How well do first-principles methods describe Na2B2Se7 (C2/c)?

Volume. Calculations give 24.02 Å³/atom with r2SCAN meta-GGA and 23.22 Å³/atom with r²SCAN+rVV10. Measurements give 23.54 Å³/atom (diffraction).